Simulation summary

When Co$_2$In$_3$Ni (space group P4/mmm) is calculated with PET-OMat-S (machine-learned potential), the heat of formation is 0.06 eV/atom.
We ran hybrid DFT (HSE06) on HfO2 (space group P42/nmc) (+1.6% uniaxial strain along [110]) and found that its computed E$_g$ (direct) is 6.318 eV, its E$_{strain}$ is 4.001 meV/atom and its uniaxial stress (+ tensile, − compressive) is 7.699 GPa. Experiment gives unstrained HfO2 (monoclinic, P21/c) a smallest direct gap of 5.61 eV (powder, 300 K, diffuse reflectance).
We ran MACE-MPA-0 (machine-learned potential) on Ag$_3$Au$_3$O$_4$ (space group R$\bar{3}$m) and found that its average volume per atom is 17.5 Å3/atom.
We ran hybrid DFT (HSE06) on BaAg4Sb2 (space group R-3m) (remark: doubtful: it includes the strain energy of another functional's geometry) and found that its heat of formation is -0.43 eV/atom.